First-principles data

compound & space group & case & method & remark & result & lab value \\
\hline
BiF3 & P63/mmc & at 5 GPa & r2SCANh & - & calculated energy gap 6.83 eV & - \\
TiMnIr intermetallic & Imma & - & PET-OMat-S (machine-learned potential) & - & V/N 14.5 Å^3/atom & - \\
Pd1 S1 Si1 & Pca21 & - & M06-HF & - & calculated Eg^dir 5.666 eV & - \\
Nb2W2CN2 & Imm2 & on the lattice of Nb2Cr2CN2 & r2SCAN+rVV10 & - & calculated energy gap 0.00 eV & - \\
NO2 (nitrogen dioxide) & P-1 & - & HSE06+D3 & - & cell parameter a 4.054 Å; b lattice parameter 4.033 Å; lattice parameter c 5.216 Å; density ρ 1.886 g/cm3; avg. NN distance rNN 1.189 Å; shortest bond length from O to its first coordination sphere 1.188 Å & NO2 (solid, Im-3): density = 1.979 g/cm³ (78 K) \\
Fe4IrPdGe2 (iron iridium palladium germanide) & P-4m2 & - & mBEEF & doubtful: it includes the strain energy of another functional's geometry & ΔEf -0.23 eV per atom & - \\
cubic perovskite CsHgCl3 & - & - & DFT (r2SCAN) & - & lowest zone-center optical phonon frequency (negative if imaginary) 36.76 1/cm & - \\
CoPt3 & Pm-3m & - & AM05 & - & magnetic moment per atom 0.68 μ_B/atom & saturation moment per atom = 0.7 μB \\
SeO2 (selenium(IV) oxide) & P42/mnm & - & PBEsol+D3(BJ) & - & density of states within about 0.2 eV of the Fermi energy 0.047 states/eV per atom & - \\
Ga8 S3 Se4 Te1 & P3m1 & under biaxial strain of -0.8% in the (0001) plane & PET-OMAD-S+D3(BJ) (machine-learned potential) & - & strain energy 1.088 meV per atom; mean biaxial stress (tension positive) -0.997 GPa & - \\
Ba2Ga7Sn intermetallic & P-4m2 & - & optPBE-vdW & - & ΔEf -0.45 eV per atom & - \\
Ta2Zn2C (tantalum zinc carbide) & R-3m & - & DFT-LDA & doubtful: it includes the strain energy of another functional's geometry & ΔEf -0.22 eV per atom & - \\
LaIrCoSi2 & I-4m2 & - & DFT-LDA & - & ΔEf -0.92 eV per atom & - \\
Ag1 C1 N1 S1 & C2/c & sheared by +6.75% between the [100] and [010] axes & DFT (r2SCAN) & - & calculated Eg^dir 2.968 eV & - \\
Cs1 Fe1 H6 Rb1 Zn1 & P3m1 & - & DFT (r2SCAN) & - & ΔEf -0.23 eV per atom & - \\
TiFe4Ir intermetallic & F-43m & parallel spin alignment & DFT (PBEsol) & - & cell parameter a 6.581 Å; density ρ 10.80 g/cm3; avg. NN distance rNN 2.458 Å & - \\
Ir3TiAl4 intermetallic & P2/m & in the Ir3CuAl4 lattice & DFT-LDA & - & density of states within about 0.2 eV of the Fermi energy 0.418 states/eV per atom & - \\
RuAl3 intermetallic & P63/mmc & under biaxial strain of -2% in the (11-20) plane & DFT-LDA & - & density of states within about 0.2 eV of the Fermi energy 0.279 states/eV per atom & - \\
Al2 B1 In3 P6 & P3m1 & at p = 4.5 GPa & DFT (r2SCAN) & - & ΔV/V0 -4.917 % & - \\
C1 Ge6 Pb1 Si6 & Cm & under biaxial strain of -0.5% in the (001) plane & DFT (r2SCAN) & - & V/N 20.2 Å^3/atom & - \\
Na2GeMoN4 & I-4 & - & PET-OMat-S (machine-learned potential) & - & lowest zone-center optical phonon frequency (negative if imaginary) 132.3 1/cm & - \\
CoAgBi6 & R-3 & - & HISS+SOC & - & calculated energy gap 0.00 eV & - \\
C1 Cl1 N1 & Imm2 & - & r2SCAN+D3(BJ) & doubtful & cell parameter a 3.807 Å; b lattice parameter 6.024 Å & - \\
Co2Pt4AuCu intermetallic & P4mm & - & DFT (r2SCAN) & - & V/N 14.1 Å^3/atom & - \\